First-principles data

compound & space group & system & theory & remark & result & experimental value \\
\hline
antifluorite rubidium(I) oxide & - & - & SCAN+rVV10 & - & E_form -1.16 eV atom⁻¹ & formation enthalpy = -82.9 kcal/mol (298 K) \\
ordered Ge0.5Si0.5O2 & Cmmm, No. 65 & +0.8% isotropic strain within the (010) plane & MACE-MPA-0 (machine-learned potential) & - & strain energy 2.546 meV/atom; direction-averaged in-plane stress σ_ip (positive for tension) 5.651 GPa & - \\
LiHfNO & P-6m2, No. 187 & - & PBEsol on HSE06 bands with spin–orbit coupling & - & orientation-averaged electron mobility at 300 K 90.93 cm²/Vs; basal-plane electron mobility at 300 K 130.6 cm²/Vs; electron mobility along the c axis at 300 K 11.61 cm²/Vs & - \\
ordered AlAgSe1.5S0.5 & Cm, No. 8 & under an applied pressure of 2 GPa & PBEsol & - & volume per atom 19.5 Å³/atom & - \\
NiSi2 & Fm-3m & +1.2% biaxial strain in the (111) plane & HSE06 & - & volume per atom 13.2 Å³/atom & unstrained NiSi2 (Fm-3m): volume = 13.17 Å³/atom (diffraction) \\
Cd5ZnSeS3Te2 & Cm & -2% biaxial strain in the (010) plane & PBEsol & - & lowest zone-center optical phonon frequency (negative if imaginary) 29.78 cm^-1 & - \\
CuPb2As3 & Cc & -1.5% biaxial strain in the (010) plane & r2SCAN & - & D(E) averaged from about 0.4 eV below to about 0.4 eV above E_F 0.216 states/eV per atom; strain energy 3.885 meV/atom; direction-averaged in-plane stress σ_ip (positive for tension) -1.496 GPa & - \\
In4P3Te & Pm-3m & - & LDA & - & E_form -0.02 eV atom⁻¹ & - \\
MoCuNi2 & I-4m2, No. 119 & - & AM05 & - & volume per atom 11.7 Å³/atom & - \\
V3Zn4 & P6/mmm, No. 191 & - & LDA & - & volume per atom 13.2 Å³/atom & - \\
ordered Cd0.25Zn0.75S0.75Te0.25 & P3m1, No. 156 & under an applied pressure of 0.5 GPa & HSE06 & - & volume per atom 23.3 Å³/atom & - \\
Sn5Ge4Si3 & P3m1, No. 156 & - & PET-MAD-S 1.6 (machine-learned potential) & - & volume per atom 27.1 Å³/atom & - \\
Cs4OBrI & I4mm, No. 107 & - & PBEsol & - & E_form -1.49 eV atom⁻¹ & - \\
ordered K1.5Rb0.5AgBi & Pm, No. 6 & - & r²SCAN+D3(BJ)-ATM & - & mean electronic dielectric constant ε_∞ 7.348; mean long-wavelength refractive index 2.711 & - \\
BaHfIrAl & F-43m & - & r2SCAN & doubtful & E_form 0.06 eV atom⁻¹ & - \\
wurtzite zinc monoxide & - & +0.8% isotropic strain within the (11-20) plane & r2SCAN & - & a 3.251 Å; c-axis lattice parameter 5.273 Å; mass per unit volume 5.645 g/cc; average distance from each atom to its closest neighbor 1.980 Å; minimum first-shell coordination distance d_min of O 1.980 Å; distance from O to its farthest first-shell neighbor 1.985 Å & unstrained ZnO (hexagonal (6mm), P63mc): density = 5.68 g/cm³ (single crystal); unstrained ZnO (wurtzite, P63mc): a = 3.249, c = 5.207 Å (298 K, natural zincite) \\